DFT results

Compound, Space group, System, measured, Theory, Mean atomic volume [Å3/atom]
orthorhombic NbMo2CN2, #38, -, -, r2SCAN meta-GGA, 10.4
TiHfSSe3, P3m1, at 0.5 GPa, -, r²SCAN+rVV10, 22.7
trigonal GaAl2AsSb2, #156, -, -, GGA-PBEsol, 26.9
CsBaCl3, P4/mbm, -, -, DFT-LDA, 36.3
monoclinic MoPdSe4, #14, -, -, HSE06 hybrid DFT, 19.2
CdTi2C, R3m, -, -, r²SCAN+SOC, 14.9
orthorhombic Ga4AlN5, #44, -, -, r²SCAN+D3(BJ), 11.1
Mo3Ge2Sn, P3m1, -, -, r2SCAN meta-GGA, 21.1
tetragonal Ca2ZnSnN, #123, -, -, MACE-MPA-0 (machine-learned potential), 21.0
trigonal Ni2Ga2Al, #164, +1% biaxial strain in the (0001) plane, -, PET-OMAD-S (machine-learned potential), 13.7
Mo3AlCN, P-3m1, -, -, GGA-PBEsol, 12.0
Ba3As2P4N8O6, P-1, +2.4% uniaxial strain along [001], -, MACE-MPA-0 (machine-learned potential), 14.2
WNi4, I4/m, +1% uniaxial strain along [100], unstrained WNi4 (I4/m): volume = 11.67 Å³/atom (diffraction), CHGNet 0.3.0 (machine-learned potential), 11.7
orthorhombic TiAuZnAl, #47, -, -, GGA-PBEsol, 15.3
hexagonal MoVSe4, #187, -, -, r²SCAN+D3(BJ), 20.4
orthorhombic HfPd5, #65, -, -, HSE06 hybrid DFT, 15.6
Ir, -, -, volume = 14.15 Å³/atom (diffraction), GGA-PBEsol, 14.1
B6P, R-3m, -, -, PET-MAD-S 1.6 (machine-learned potential), 8.7
orthorhombic Sc2ZrPt3, #71, -, -, SOGGA11, 19.0
tetragonal Ti2N2S, #139, -, -, AM05, 16.4
trigonal AlBNP, #156, at 10 GPa, -, GGA-PBEsol, 10.8
cubic K4AuCl3, #221, -, -, BEEF-vdW, 35.6
tetragonal ZrNiCuSi2, #119, +2.4% uniaxial strain along [100], -, GGA-PBEsol, 13.8
monoclinic Cs2BaMg2S4, #12, -, -, r²SCAN+D3(BJ)-ATM, 31.1